Simulation summary

LuVS4 (I41/amd), [110] axis strained uniaxially by -3% | DFT-r2SCAN | CBM effective mass: 0.61 mₑ
Cd2V2O7 (Fd-3m) | PET-OMat-S+D3(BJ) (machine-learned potential) (remark: without LO-TO splitting) | highest Γ-point phonon frequency: 802 cm⁻¹
Ni3Cu3Sb2 (Pmm2) | DFT (LDA) | formation energy per atom: -0.06 eV per atom
CrTiCN (Pmmm) | DFT-PBE | cell volume per atom: 9.4 Å³/atom
CdZnSn2O6 (R3), -2.25% biaxial strain in the (10-10) plane, other dimensions held | DFT-PBE (remark: doubtful) | hole effective mass (harmonic mean over directions): 2.748 mₑ
Lu2ScAlO6 (R-3) | PET-OMAD-S (machine-learned potential) | cell volume per atom: 11.5 Å³/atom
InScAl2N4 (P3m1), -1% biaxial strain in the (10-10) plane | DFT-r2SCAN | theoretical band-gap energy: 2.11 eV
In2Ga2AsSb3 (R3m) | DFT-r2SCAN | cell volume per atom: 30.5 Å³/atom
YVO3 (Pnma) | PET-OMat-S (machine-learned potential) | cell volume per atom: 11.7 Å³/atom [experimental value: volume = 11.14 Å³/atom (diffraction)]
RuCoSnAl (P4mm), +2% biaxial strain in the (001) plane | DFT-PBE | strain along the (001) plane normal: -1.373 %
AlYO3 (P3m1), P = 4 GPa | DFT-PBEsol | change in cell volume: -4.248 %
Sr3Ge2As4 (P21/c), +1% biaxial strain in the (001) plane | DFT-PBEsol | strain energy per atom: 1.143 meV atom⁻¹ | average in-plane normal stress (+ tensile, − compressive): 0.718 GPa
FeCoPdNi (Pmmm), [100] axis strained uniaxially by -1% | DFT-PBEsol | theoretical band-gap energy: 0.00 eV
Rb2AgInCl6 double perovskite (Fm-3m) | DFT-PBEsol (remark: doubtful) | hole effective mass (harmonic mean over directions): 0.598 mₑ
SrCaZr2O6 (Imm2) | rigid-ion Morse (force field) | VRH shear modulus G: 89.06 GPa | Young's modulus (Voigt–Reuss–Hill average): 228.3 GPa | Voigt-Reuss-Hill Poisson ratio ν_VRH: 0.282 | polycrystalline longitudinal sound velocity: 7.696 km s⁻¹ | shear sound speed (polycrystalline): 4.242 km s⁻¹ | Debye temperature Θ_D from the average sound velocity: 589.3 K
Ag3Cd3Sn2 (Pmm2) | r²SCAN+rVV10 | N(E) within ~0.2 eV of E_F: 0.293 states/eV per atom
SiO2 (P6222), biaxially strained by -1.5% in the (10-10) plane | non-SCC DFTB (tight binding) | strain energy per atom: 3.979 meV atom⁻¹ | average in-plane normal stress (+ tensile, − compressive): -3.278 GPa
CuGaS2 (P3m1), biaxially strained by +2% in the (10-10) plane | DFT-PBE | strain energy per atom: 5.726 meV atom⁻¹ | average in-plane normal stress (+ tensile, − compressive): 2.305 GPa
BiAs5Se2Te7, 2D sheet, same cell size and shape as BiSb5Se2Te7 | DFT-r2SCAN | hole effective mass (harmonic mean over directions): 0.996 mₑ
Ga2AsBi (P-4m2) | DFT-r2SCAN | density: 7.793 g/cc | average nearest-neighbor distance: 2.743 Å | length of lattice vector a: 5.313 Å | lattice parameter c: 3.196 Å | average nearest-neighbor distance at the 8-coordinate Ga site: 3.028 Å
Sr2InMnO5F (Pmmm) | HSEsol (remark: not the ground state) | total magnetic moment per atom: 0.31 Bohr magnetons per atom
MgSnO2 (P4mm) | vdW-DF-cx | hole effective mass (harmonic mean over directions): 1.648 mₑ
hexagonal BN, [11-20] axis strained uniaxially by +2.4% | HSE06@PBE | theoretical band-gap energy: 4.69 eV [experimental value: unstrained BN (h-BN, P63/mmc): band gap = 5.9 eV (approximate)]
hexagonal-diamond Ge, [11-20] axis strained uniaxially by +1.6% | PET-OMat-S (machine-learned potential) | cell volume per atom: 24.2 Å³/atom [experimental value: unstrained Ge (Fd-3m): volume = 22.64 Å³/atom (298 K, diffraction)]